rock-salt NaBr in Fm-3m, no. 225, pressure: 4.5 GPa / GLLB-SC / calculated smallest direct gap 8.207 eV; vs expt.: NaBr (Fm-3m) at ambient pressure: optical gap = 6.7 eV (lowest absorption peak)
AlGaSb2 in P-4m2, no. 115 / PBE0 / calculated smallest direct gap 1.816 eV
Cu3AsP2Cl2 in Fmm2, no. 42 / GGA-PBE / density 4.003 g/cm³ / mean distance to the nearest neighbour 2.310 Å / lattice constant a 6.669 Å / lattice constant b 8.052 Å / lattice constant c 12.31 Å / mean distance from the As site to its 2 nearest neighbours 2.290 Å
ZrTa4C5 in C2/m, -1.2% biaxial strain in the (001) plane / GGA-PBE / longest distance from Zr to its first shell of neighbours 2.302 Å / strain normal to the (001) plane 0.635 %
Cs2Ba3Sr3 in R3m, +2% uniaxial strain along [0001] / GGA-PBE / mean transverse strain -0.203 %
NbTiGe2Si2 in C2, no. 5 / GGA-PBE / formation energy -0.45 eV per atom
Mo2W3Si10 in C2/m, no. 12, +1% strain along [001], no Poisson relaxation / GGA-PBEsol / density of states within about 0.4 eV of the Fermi level 0.127 states/eV per atom / energy relative to the unstrained cell 1.820 meV/atom / uniaxial stress, positive in tension 4.541 GPa
α-quartz SiO2 in P3221, no. 154, uniaxial strain ε = +0.75% along [0001] / HSE06@PBE / calculated band gap 7.66 eV; vs expt.: unstrained SiO2 (quartz, P3121): band gap = 9.0 eV (approximate)
BeCdSSe in P3m1, no. 156 / MACE-MPA-0 (machine-learned potential) / lowest optical phonon at the zone centre (negative if imaginary) 90.26 cm⁻¹
SnSi2 in P3m1, no. 156, using the GeSi2 cell parameters / BLYP / density of states within about 0.4 eV of the Fermi level 0.157 states/eV per atom
HfZr2TiSi4 in Pmm2, no. 25 / GGA-PBE / volume 17.4 Å³ per atom
GeSSe, atomically thin sheet, biaxially strained in plane by -1.6% / GGA-PBE (remark: doubtful) / work function 5.57 eV